DFT results

formula & space group & system & method & remark & result & lab value \\
\hline
ScGa2 & Cmcm & - & PET-OMAD-S (machine-learned potential) & without LO-TO splitting & highest Γ-point phonon frequency 264 cm⁻¹ & - \\
CsLi2RhCl6 & R-3 & - & vdW-DF3-opt2 & - & electron band mass 2.48 m_e & - \\
HfAgCu & I4mm & - & WC & - & electronic density of states near the Fermi level (within about 0.2 eV) 0.580 states/eV per atom; average Fermi velocity 2.760 10⁵ m/s & - \\
Cu2ZrSTe2 & C2/m & - & PET-OMat-S (machine-learned potential) & - & volume 23.7 Å³/atom & - \\
SrCaZr2O6 & Pmc21 & - & DFT (r2SCAN) & - & min. optical phonon freq. at Γ (imag. as negative) 102.8 cm⁻¹; mean high-frequency relative permittivity 4.258; orientationally averaged refractive index in the long-wavelength limit 2.063 & - \\
Au3VTe4 & P-43m & - & DFT (PBEsol) & doubtful: two programs disagree under PBEsol & isotropically averaged linear thermal expansion coefficient (TEC) at 300 K 6.781 ppm/K & - \\
CuMn2InS4 & I-42m & - & TASK & - & magnetization M 0.00 μB per atom & - \\
BaAuGa3 & I4mm & - & PET-MAD-S 1.6 (machine-learned potential) & - & volume 22.7 Å³/atom & - \\
CoNiCuSn & Pmmm & - & hybrid DFT (HSE06) & - & volume 12.8 Å³/atom & - \\
RuSi & P4/nmm & - & DFT (r2SCAN) & - & bulk modulus B 215 GPa & - \\
ZnSiN2 & R-3m & uniaxial strain ε = +1.5% along [0001] & DFT (r2SCAN) & - & lattice parameter a 2.815 Å; cell parameter along the c axis 15.13 Å; ρ 5.825 g/cm³; nearest-neighbor distance averaged over all atoms 1.991 Å; minimum first-shell coordination distance d_min of Zn 2.217 Å; maximum first-shell bond length around zinc 2.217 Å & - \\
Ag4TiTe4 & I-42m & - & hybrid DFT (HSE06) & without LO-TO splitting & highest Γ-point phonon frequency 252 cm⁻¹ & - \\
FrBrCl & C2/m & - & DFT (PBEsol) & without LO-TO splitting & highest Γ-point phonon frequency 240 cm⁻¹ & - \\
LuBS3 & C2/m & - & DFT (PBEsol) & - & hole conductivity effective mass (directional harmonic mean) 0.671 m_e; Voigt–Reuss–Hill shear modulus 45.00 GPa; Young's modulus (Voigt–Reuss–Hill average) 114.5 GPa; Poisson's ratio (Hill) 0.272; polycrystalline longitudinal elastic wave velocity v_l 5.096 km s⁻¹ & - \\
FrInTe2 & P63/mmc & - & PET-MAD-S 1.6 (machine-learned potential) & - & Voigt–Reuss–Hill shear modulus 12.85 GPa; Young's modulus (Voigt–Reuss–Hill average) 33.52 GPa; c11 41.24 GPa; c12 22.85 GPa; c13 17.35 GPa; c33 61.88 GPa & - \\
half-Heusler LiZnAs & - & pressure: 6 GPa & PBEsol on HSE06 bands with spin–orbit coupling & - & directionally averaged electron mobility at 300 K 315.4 cm2/V·s; hole mobility at 300 K averaged over x, y and z 305.9 cm2/V·s & LiZnAs (F-43m): hole mobility = 30 cm²/(V s) (1e+17 carriers per cm³, 295 K, Hall mobility, Hall effect); LiZnAs (F-43m) at ambient pressure: electron mobility = 4.8 cm²/(V s) \\